Ni2Cu in Immm
functional: r2SCAN-L
ΔEf: 0.04 eV/atom

tetragonal Pd2Pt3Ni2 in I4mm
functional: LDA
remark: doubtful: it includes the strain energy of another functional's geometry
ΔEf: 0.00 eV/atom

B2 CoFe in Pm-3m
functional: LDA
ΔEf: 0.02 eV/atom

hexagonal Sc5Al3C in P63/mcm
functional: r²SCAN
ΔEf: -0.47 eV/atom

CaPdAgPb2 in I-4m2
functional: r²SCAN
ΔEf: -0.27 eV/atom

tetragonal ZrPt2Ni in I4/mmm
functional: PBEsol
ΔEf: -0.85 eV/atom

trigonal Li2PbF6 in P-31m
functional: HSE06
remark: doubtful: it includes the strain energy of another functional's geometry
ΔEf: -2.51 eV/atom

hexagonal TiMnAs in P-62m
functional: PET-OMat-S (machine-learned potential)
ΔEf: -0.68 eV/atom

tetragonal Ti5Mo4Ir in P4/mmm
functional: HSE06
ΔEf: -0.22 eV/atom

orthorhombic Ta2NbIr3In3 in Amm2
functional: LDA
remark: doubtful: it includes the strain energy of another functional's geometry
ΔEf: -0.26 eV/atom

coffinite (USiO4)
functional: r²SCAN
remark: doubtful: it includes the strain energy of another functional's geometry
ΔEf: -3.41 eV/atom
experimental value: formation enthalpy = -1970 kJ/mol, or -3.403 eV/atom (powder, 298 K, oxide melt solution calorimetry)

orthorhombic HfTiTa2Si4 in Pmmm
functional: HSE06
ΔEf: -0.40 eV/atom

tetragonal PdNi3 in I4/mmm
functional: HSE06
remark: doubtful: the reference from which the result counts may be unsound
ΔEf: -0.14 eV/atom

Cd2Mg2Se3Te in P3m1
functional: PBEsol
ΔEf: -0.81 eV/atom

Au2InPd7Sn2 in Cm
functional: PBEsol
ΔEf: -0.36 eV/atom

rhombohedral ScVCr2O6 in R3
functional: MS-PBEl
remark: not the ground state; doubtful: it includes the strain energy of another functional's geometry
ΔEf: -2.52 eV/atom

tetragonal Fe12Ga2SiGe in I4/mmm, magnetic ordering: ferromagnetic
functional: r²SCAN
remark: doubtful: it includes the strain energy of another functional's geometry
ΔEf: -0.08 eV/atom

trigonal ScSiIO6 in P312
functional: r²SCAN
remark: doubtful: two programs disagree under PBEsol
ΔEf: -1.81 eV/atom

monoclinic SrAuBiSe3 in P21/m
functional: PET-OMat-S (machine-learned potential)
ΔEf: -0.80 eV/atom

tetragonal Zr2MnIr2RhAl2 in P-4m2
functional: r²SCAN
ΔEf: -0.85 eV/atom

Ag4CaBi2 in C2/m
functional: PBEsol
ΔEf: -0.19 eV/atom

Ti3HfC3 in Cmcm
functional: MACE-MPA-0 (machine-learned potential)
ΔEf: -0.81 eV/atom

tetragonal CaIr2In2 in I4/mmm, Fmmm input geometry
functional: rMS-RPBEl
ΔEf: -0.24 eV/atom

CrAu4 in C2/m
functional: r²SCAN
remark: doubtful: it includes the strain energy of another functional's geometry
ΔEf: -0.05 eV/atom